DFT results

PtNi3Ti2Si2 (space group Pm) (+1.2% uniaxial strain along [001]) was studied in PBE, where its volume equals 13 Å³ per atom.

Within MACE-MPA-0 (machine-learned potential), Al (space group Fm-3m) (-1% biaxial strain in the (001) plane) is found to have a volume of 16 Å³ per atom. Experiment gives unstrained Al (Fm-3m) a volume of 16.41 Å³/atom (diffraction).

Ni2AuAg (space group P2/m) was studied in EAM (force field), where its volume equals 14 Å³ per atom.

Within PBEsol, ordered Hg0.2Zn0.8S (space group R3m) (+1% [1-100] uniaxial strain) is found to have a volume of 20 Å³ per atom.

Within MACE-MPA-0 (machine-learned potential), DyZnPO (space group R-3m) is found to have a volume of 17 Å³ per atom.

Within MACE-MPA-0 (machine-learned potential), B8 BaO is found to have a volume of 22 Å³ per atom.

Within SCAN, GeSi5 (space group C2/m) is found to have a volume of 20 Å³ per atom.

Na2HCl (space group R-3m) (-0.8% biaxial strain in the (0001) plane) was studied in r2SCAN, where its volume equals 18 Å³ per atom.

Within MACE-MPA-0 (machine-learned potential), ordered AlP0.5As0.5 (space group Cm) (at 1.5 GPa) is found to have a volume of 22 Å³ per atom.

Sr2RuSnO6 (space group P4/mcc) was studied in PBE, where its volume equals 13 Å³ per atom.

ordered Sn0.8Ge0.2SSe (space group P3m1) ((0001) in-plane biaxial strain of -1.5%) was studied in PET-OMat-S+D3(BJ) (machine-learned potential), where its volume equals 23 Å³ per atom.

Within PBE, ordered Ga0.5ScAl0.5BN3 (space group Cm) (+2% [100] uniaxial strain) is found to have a volume of 11 Å³ per atom.

PtCoGeSi (space group Pmc21) was studied in MACE-MPA-0 (machine-learned potential), where its volume equals 14 Å³ per atom.

Within r2SCAN, TiNiTl (space group P-62m) (remark: doubtful) is found to have a volume of 16 Å³ per atom.

Within SevenNet-l3i5 (machine-learned potential), alpha-NiS (space group P63/mmc) (+1% [1-100] uniaxial strain) is found to have a volume of 13 Å³ per atom. In the lab, unstrained NiS (P63/mmc) shows a volume of 13.60 Å³/atom (diffraction).

Within PBE, Ag2CoSn (space group Fm-3m) is found to have a volume of 18 Å³ per atom.

Within PBEsol, Ti2HfO5 (space group Cm) ((001) in-plane biaxial strain of -1.2%) is found to have a volume of 11 Å³ per atom.

Within PBEsol, GeZr2O6 (space group I4/mmm) is found to have a volume of 10 Å³ per atom.

Within PBE, Cd3BiNAs2 (space group P-6m2) (at 4.5 GPa) is found to have a volume of 26 Å³ per atom.

Within PET-MAD-S 1.6 (machine-learned potential), SrMgOS (space group R3m) (at 8 GPa) is found to have a volume of 16 Å³ per atom.

VCl2Br2 (space group Cm) (at 3 GPa) was studied in PBE+D3(BJ), where its volume equals 22 Å³ per atom.

Mo2SeTe3 (space group P3m1) was studied in PBE+D3(BJ), where its volume equals 23 Å³ per atom.

Within GFN1-xTB (tight binding), SnSi5Ge6 (space group Pmm2) (-0.75% [010] uniaxial strain) is found to have a volume of 24 Å³ per atom.

Within PBEsol, InHgO (space group P4/mmm) is found to have a volume of 19 Å³ per atom.